DFT results

SrH2 (Fm-3m) by an optimally tuned hybrid with spin-orbit coupling → computed VBM–CBM gap 3.06 eV
FePSe (P2_1/c, monoclinic) by HSE → computed VBM–CBM gap 2.08 eV
Ba2LuSbO6 (Fm-3m) by HSE → computed VBM–CBM gap 5.50 eV
TcAs (P-62c, hexagonal) by r²SCAN → computed VBM–CBM gap 0.00 eV
Pt2ZrSe6 (P-31m, trigonal) by HSE → computed VBM–CBM gap 1.31 eV
LiSi2N3 (Cmc2_1, orthorhombic) by DD-r2SCANH → computed VBM–CBM gap 7.63 eV [experiment: optical gap = 6.4 eV (the energy of exciton creation, at an unstated temperature, by diffuse reflectance)]
W2B2O9 (Cmm2, orthorhombic) by r²SCAN → computed VBM–CBM gap 2.93 eV
Na2PtH4 (I4/mmm) by r2SCAN+rVV10 → computed VBM–CBM gap 2.51 eV